Computed values

When Au₃Mg₄Rh (space group Im3̄m) is calculated with r²SCAN, the calculated VBM–CBM gap is 0.00 eV.
When C₃NbTi₂ (space group P3̄m1) is calculated with SevenNet-0 (machine-learned potential), the V/N is 10.6 Å³/atom.
When B2 RuTi (space group Pm3̄m) (at 3 GPa) is calculated with GGA-PBE, the V/N is 14.4 Å³/atom. In experiments on RuTi (Pm-3m) at ambient pressure, the volume is 14.42 Å³/atom (diffraction).
When KPZn (space group P6̄m2) is calculated with AM05, the calculated VBM–CBM gap is 0.89 eV.
When rock-salt magnesium sulfide is calculated with DFT-LDA, the calculated VBM–CBM gap is 2.65 eV.
When InBN2 (space group P-4m2) is calculated with GGA-PBEsol, the directional harmonic mean hole mass ⟨1/mh*⟩⁻¹ is 0.294 m0, the GH is 114.0 GPa, the Young's modulus (Voigt–Reuss–Hill average) is 291.6 GPa, the maximum zone-centre phonon frequency ω_max of the modelled cell is 881.1 cm⁻¹, the νH is 0.279 and the longitudinal sound speed in the polycrystalline material is 7.599 km/s.
We ran GGA-PBEsol on hcp tin (space group P6₃/mmc) (remark: doubtful) and found that its ab-plane electron-phonon resistivity at 300 K is 15.51 μΩ cm, its c-axis resistivity due to electron-phonon scattering at 300 K is 13.00 μΩ cm, its electron-phonon coupling constant λ is 1.551 and its electron mean free path at 300 K is 5.055 nm. In the lab, Sn (I41/amd) shows a resistivity of 13.1 μΩ cm (single crystal, along c, 298 K) and an electron–phonon coupling constant of 0.7 (crystalline state). In the lab, Sn (β, I41/amd) shows a resistivity of 9.9 μΩ cm (single crystal, in the basal plane, 298 K).
When zinc-blende CdTe (space group F-43m) is calculated with mBJ, the me* is 0.14 m0. Measurements on it find an electron mass of 0.098 m_e (polaron mass, cyclotron resonance).